First-principles data

We ran PET-OMAD-S (machine-learned potential) on SbAl (I41/amd) and found that its volume is 22.2 Å³ per atom. Experimentally, SbAl (F-43m) has a volume of 28.86 Å³/atom (diffraction).
We ran DFT-PBEsol on marcasite-type FeSe2 (Pnnm) and found that its longest distance from Fe to its first shell of neighbours is 2.344 Å.
We ran DFT-PBEsol on rocksalt lithium fluoride (+1% biaxial strain in the (111) plane) and found that its energy relative to the unstrained cell is 0.413 meV/atom and its mean in-plane stress, positive in tension is 1.690 GPa.
When HfZrSiN₃ (No. 107) is calculated with DFT-PBEsol (remark: without LO-TO splitting), the highest zone-center phonon is 708 cm⁻¹.
When zincblende aluminium arsenide is calculated with TASK, the electron effective mass is 0.31 electron masses. As measured, AlAs (F-43m) has an electron mass of 0.71 m_e (density-of-states, X minimum).
When ordered Ge₀.₅Si₀.₅C (No. 187) (-3% uniaxial strain along [1-100]) is calculated with r²SCAN+D3(BJ), the energy relative to the unstrained cell is 19.57 meV/atom and the uniaxial stress, positive in tension is -13.42 GPa.
When TaGeSi (No. 129) is calculated with DFT-PBEsol, the volume is 15.1 Å³ per atom.
When wurtzite gallium mononitride (No. 186) (-0.75% biaxial strain in the (0001) plane) is calculated with DFT-PBEsol, the elastic constant C33 is 399.4 GPa, the elastic constant C44 is 89.86 GPa, the energy relative to the unstrained cell is 2.202 meV/atom, the Poisson's ratio (Hill average) is 0.272, the longitudinal speed of sound in a polycrystal is 7.446 km/s and the transverse speed of sound in a polycrystal is 4.168 km/s. When GaN (P63mc) is measured, the Poisson's ratio is 0.23 (biaxial strain, survey of literature data, x-ray lattice strain). When unstrained GaN (P63mc) is measured, the longitudinal speed of sound is 7.799 km/s (single crystal, average of measured single-crystal elastic constants) and the transverse speed of sound is 4.444 km/s (single crystal, average of measured single-crystal elastic constants). When unstrained GaN (wurtzite, P63mc) is measured, the C33 is 398 GPa (single crystal, bulk) and the C44 is 101 GPa.
We ran PET-OMAD-S (machine-learned potential) on ε-titanium(II) hydride (remark: without LO-TO splitting) and found that its highest zone-center phonon is 1335 cm⁻¹.
We ran PET-OMAD-S (machine-learned potential) on fluorite-type lutetium dihydride and found that its longitudinal speed of sound in a polycrystal is 5.014 km/s, its transverse speed of sound in a polycrystal is 3.205 km/s and its elastic Debye temperature is 483.0 K. In the lab, LuH2 (Fm-3m) shows a Debye temperature of 361 K.
When Pt₂Ga₃ (No. 164) is calculated with DFT-PBEsol, the volume is 16.3 Å³ per atom. Experiment gives it a volume of 15.95 Å³/atom (diffraction).
We ran PET-OMAD-S (machine-learned potential) on chalcopyrite magnesium germanium diphosphide (remark: without LO-TO splitting) and found that its highest zone-center phonon is 374 cm⁻¹.
When CuAu-ordered In₀.₅Ga₀.₅P (+1% biaxial strain in the (001) plane) is calculated with DFT-PBEsol, the elastic constant C13 is 54.35 GPa, the elastic constant C33 is 105.5 GPa, the elastic constant C44 is 51.68 GPa, the energy relative to the unstrained cell is 1.482 meV/atom, the mean in-plane stress, positive in tension is 1.055 GPa and the Poisson's ratio (Hill average) is 0.265.
We ran DFT-PBE on MoIrCo₂ (No. 123) and found that its lowest optical phonon at the zone centre (negative if imaginary) is 114.6 cm⁻¹.
When TiCuAl (No. 107) is calculated with DFT-PBEsol, the volume is 14.1 Å³ per atom.
We ran DFT-PBEsol on ordered In₀.₅Al₀.₅P₀.₅Sb₀.₅ (No. 156) and found that its volume is 26.9 Å³ per atom.
We ran DFT-PBE on marshite (copper monoiodide) and found that its volume is 28.5 Å³ per atom. Experimentally, it has a volume of 29.08 Å³/atom (diffraction).
We ran DFT-PBEsol on elemental bismuth-I and found that its lattice constant a is 4.528 Å, its lattice constant c is 11.63 Å, its density is 10.09 g/cm³ and its mean distance to the nearest neighbour is 3.080 Å. Measurements on it find a = 4.535, c = 11.814 Å (A7, hexagonal axes) and a density of 9.78 g/cm³.
When rocksalt rubidium fluoride (at 3 GPa) is calculated with DFT-PBEsol (remark: doubtful), the hole mass (harmonic mean over directions) is 2.217 m_e.
When alpha-MoB2 (P6/mmm) (at 15 GPa) is calculated with PET-OMAD-S (machine-learned potential), the volume is 8.2 Å³ per atom. Measurements on MoB2 (P6/mmm) at ambient pressure find a volume of 8.36 Å³/atom (diffraction).
When L12 trinickel silicide (at 1.5 GPa) is calculated with DFT (r2SCAN) (remark: doubtful), the density of states within about 0.2 eV of the Fermi level is 0.465 states/eV per atom.
We ran PBE+D3 on cubic aluminum monophosphide (at 3 GPa) and found that its calculated smallest direct gap is 3.540 eV. In the lab, AlP (zincblende, F-43m) at ambient pressure shows a smallest direct gap of 3.58 eV (300 K).
When MgCuO2 (R3m) is calculated with MACE-MPA-0 (machine-learned potential), the shear modulus (Hill average) is 30.99 GPa, the Young's modulus (Hill average) is 85.53 GPa, the elastic constant C11 is 185.7 GPa, the elastic constant C12 is 109.4 GPa, the elastic constant C13 is 76.51 GPa and the elastic constant C33 is 177.7 GPa.
We ran rev-vdW-DF2 on c-boron nitride and found that its Poisson's ratio (Hill average) is 0.119, its Vickers hardness (empirical estimate) is 57.90 GPa, its longitudinal speed of sound in a polycrystal is 15.97 km/s, its transverse speed of sound in a polycrystal is 10.51 km/s and its elastic Debye temperature is 1892 K. Experimentally, it has a Poisson's ratio of 0.15 (cubic), a Knoop hardness of 4700 kgf/mm² (cubic, 298 K), a longitudinal speed of sound of 16000 m/s (zinc blende, orientational average, inelastic X-ray scattering), a transverse speed of sound of 10780 m/s (zincblende, orientational average, from measured elastic moduli) and a Debye temperature of 1860 K (calorimetric, T→0 limit from published cryogenic heat capacities).